Calculated properties

Calculations on ordered TiSi$_{0.5}$Ge$_{0.5}$ (Pmmm) (+1.12% [001]/[010] shear strain) with PET-OMat-S (machine-learned potential) yield an energy relative to the unstrained cell of 0.032 meV/atom and a shear stress of -0.013 GPa.

Calculations on α-lead(II) oxide with LDA yield a calculated band gap of 1.26 eV. When it is measured, the band gap is 1.96 eV (α, direct).

Calculations on half-Heusler CoNbSb (biaxially strained by +2.4% in the (001) plane) with LDA (remark: doubtful: the average over energy may be far from the value at the Fermi level itself, and can even change the other way) yield a density of states within about 0.2 eV of the Fermi level of 1.535 states/eV per atom.

Calculations on AsO$_{3}$Pb (Fm$\bar{3}$m) with SevenNet-l3i5 (machine-learned potential) yield a volume of 12.9 Å³/atom.

Calculations on ordered Ba$_{0.5}$Sr$_{0.5}$ZrO$_{3}$ (P4/mmm) with PBEsol yield a bulk modulus of 163 GPa.

With r²SCAN, we obtain for As$_{3}$Ga$_{6}$PSb$_{2}$ (P3m1) a density of states within about 0.4 eV of the Fermi level of 0.398 states/eV per atom.

With WC, we obtain for a 2D sheet of zirconium nitride chloride (under an in-plane biaxial strain of +1.2%) an energy relative to the unstrained cell of 3.589 meV/atom and a mean in-plane stress, positive in tension of 1.992 N/m.

With MACE-MPA-0 (machine-learned potential), we obtain for Ca6BiSiN2 (Fm-3m) a formation energy of -0.84 eV/atom.

Calculations on skutterudite cobalt triantimonide with PET-OMat-S (machine-learned potential) yield a formation energy of -0.17 eV/atom. In experiments on CoSb3 (Im-3), the formation enthalpy is -67 kJ/mol (skutterudite).

With rev-vdW-DF2, we obtain for Bi$_{2}$Ge$_{3}$Te$_{6}$ (R3m) a lattice constant a of 4.278 Å, a lattice constant c of 63.89 Å, a density of 6.893 g/cm³, a mean distance to the nearest neighbour of 2.962 Å, a shortest distance from Te to its first shell of neighbours of 2.840 Å and a longest distance from Te to its first shell of neighbours of 3.275 Å. In the lab, it shows a = 4.273 Å (powder X-ray diffraction) and a density of 7.15 g/cm³ (directly measured density).

With r²SCAN, we obtain for C1b AuMnSb (remark: not the ground state) a volume of 22.2 Å³/atom. When it is measured, the volume is 21.58 Å³/atom (diffraction).

With LDA, we obtain for ClMn$_{2}$N (P3m1) (biaxially strained by -1.2% in the (0001) plane) a net magnetic moment of 0.88 μB/atom.

With r²SCAN, we obtain for ordered Rb$_{0.5}$K$_{0.5}$Br$_{0.5}$I$_{0.5}$ (P4/mmm) (biaxially strained by +3.6% in the (001) plane) a hole mass (harmonic mean over directions) of 1.508 m_e.

Calculations on kesterite-type copper zinc germanium selenide (biaxially strained by -3% in the (100) plane) with LDA yield an energy relative to the unstrained cell of 10.90 meV/atom and a mean in-plane stress, positive in tension of -2.858 GPa.

With PBE, we obtain for Li$_{2}$O$_{4}$PbTi (I$\bar{4}$m2) (remark: doubtful) a mean electron effective mass of 0.83 m_e.

With PBEsol, we obtain for Ga6S7 (P21/m) a mean distance from the Ga site to its first shell of neighbours of 2.498 Å.

Calculations on Cl$_{6}$K$_{2}$NaSb (Fm$\bar{3}$m) with PET-OMat-S (machine-learned potential) yield a volume of 31.3 Å³/atom.

With HSE06@PBE, we obtain for ordered Ca$_{0.5}$Sr$_{0.5}$ZrO$_{3}$ (Amm2) a calculated smallest direct gap of 5.855 eV.

With SCAN, we obtain for ordered W$_{0.5}$Mo$_{0.5}$Te$_{2}$ (P$\bar{6}$m2) (biaxially strained by +3% in the (0001) plane) a hole mass (harmonic mean over directions) of 1.098 m_e.

With PBEsol, we obtain for CoPdSi$_{2}$ (P2$_{1}$) (biaxially strained by -3% in the (001) plane) a longest distance from Pd to its first shell of neighbours of 2.954 Å and a strain normal to the (001) plane of 4.847 %.

With RPBE, we obtain for C$_{2}$Co$_{3}$Ni (Pm) (biaxially strained by -2.4% in the (001) plane) a volume of 9.3 Å³/atom.

With revPBE+D3(BJ), we obtain for A7 antimony (biaxially strained by -1% in the (0001) plane) (remark: doubtful) a density of states within about 0.2 eV of the Fermi level of 0.133 states/eV per atom.

With PET-OMat-S+D3(BJ) (machine-learned potential), we obtain for MoWS4 (P-6m2) (+0.5% biaxial strain in the (0001) plane) (remark: without LO-TO splitting) a highest zone-center phonon frequency of 458 cm-1.

Calculations on ordered AlTe$_{0.5}$Se$_{0.5}$ (R3m) with PBE+D3(BJ) yield a mean electron effective mass of 0.36 m_e.

Calculations on GaInS$_{3}$ (R3c) (+3% biaxial (0001) strain at constant perpendicular cell length) with SevenNet-l3i5+D3(BJ) (machine-learned potential) yield a lowest optical phonon at the zone centre (negative if imaginary) of 33.22 cm⁻¹.

With RPBE, we obtain for Mo$_{2}$Se$_{8}$SnTi (C2/m) a density of states within about 0.4 eV of the Fermi level of 0.492 states/eV per atom.

Calculations on BaGeO$_{9}$Si$_{3}$ (P$\bar{6}$c2) with HSEsol yield a calculated band gap of 5.65 eV.

With PBEsol, we obtain for MoRe$_{3}$ (P$\bar{6}$m2) a density of 18.36 g/cm³, a mean distance to the nearest neighbour of 2.726 Å, a lattice constant a of 2.756 Å, a lattice constant c of 9.002 Å and a shortest distance from Mo to another atom of 2.756 Å.

Calculations on Nb6HgSn (Pm-3) with MACE-MPA-0 (machine-learned potential) yield a volume of 18.9 Å³/atom.

With PBEsol, we obtain for O$_{8}$TaV$_{3}$ (Cmmm) (remark: doubtful: the average over energy may be far from the value at the Fermi level itself, and can even change the other way) a density of states within about 0.4 eV of the Fermi level of 0.429 states/eV per atom and a spin polarisation near the Fermi level of 88.45 %.

Calculations on a sheet of BN (+2.4% uniaxial strain along a shortest lattice vector) with PBEsol yield a calculated band gap of 4.55 eV.

With PBE, we obtain for ordered Hf$_{0.5}$Zr$_{0.5}$N (P$\bar{6}$m2) (biaxially strained by +1.6% in the (0001) plane) a volume of 12.2 Å³/atom.